| crystal | symmetry | case | theory | remark | result | experimental value |
|---|---|---|---|---|---|---|
| ZnO (zinc oxide) | Pm-3n | - | r2SCAN | without LO-TO splitting | highest zone-center phonon frequency 664 cm⁻¹ | ZnO (P63mc): highest zone-centre phonon = 551.7 cm⁻¹ (single crystal, 10 K, inelastic neutron scattering) |
| CTi2 | P-3m1 | - | r2SCAN | - | resistivity times mean free path, ρλ (along c) 24.95 10⁻¹⁶ Ω m² | - |
| In3NSb2 | P3m1 | - | r2SCAN | - | volume 28 Å³ per atom | - |
| HfS5SeSn2 | P3m1 | - | optPBE-vdW | - | formation energy -0.9 eV per atom | - |
| Mg3ZnSi2O8 | P-3m1 | - | HSE06+BSE | - | binding energy of the lowest direct exciton 0.805 eV; refractive index at 589 nm with excitons 1.712 | - |
| Al3CuLa2 | P3m1 | - | MACE-MPA-0 (machine-learned potential) | - | formation energy -0.4 eV per atom | - |
| L12 Pt3Zr | Pm-3m | ε_biax = +1.5% in the (001) plane | MS-B86bl | - | volume 16 Å³ per atom | unstrained Pt3Zr (Pm-3m): volume = 15.88 Å³/atom (diffraction) |
| Ge4MoW | Cmmm | - | PBEsol | - | resistivity at 300 K 35 μΩ cm | - |